Compound; Space group; Case; measured; Theory; Volume [Å³/atom]
monoclinic Ba₂GaO₃; #7; -; -; DFT (r2SCAN); 20.1
Sr2HgPb; Fm-3m; -; -; r2SCAN+rVV10; 32.5
monoclinic Cu₁₈O₁₅Zn₂; #5; -; -; r2SCAN+rVV10; 11.8
tetragonal AuSe; #131; spin-paired calculation; AuSe (C2/m): volume 23.02 Å³/atom (diffraction); r2SCAN+rVV10; 24.5
Bi2VTe5; Pm; -; -; r2SCAN+rVV10; 31.8
trigonal Al₂CoMo₈S₂₀; #164; -; -; DFT (PBEsol); 17.7
tetragonal Ba₂CuSe₃; #129; -; -; DFT (r2SCAN); 29.4
monoclinic O₅Sn₃Ti; #14; -; -; r2SCAN+rVV10; 15.4
monoclinic GaHf₂O₄; #6; -; -; DFT (r2SCAN); 13.6
rhombohedral InN₃W; #148; -; -; DFT (r2SCAN); 12.1
triclinic O₅SiSnZn; #2; -; -; r2SCAN+rVV10; 11.1
monoclinic NiSn₂Te₃; #11; -; -; r2SCAN+rVV10; 27.7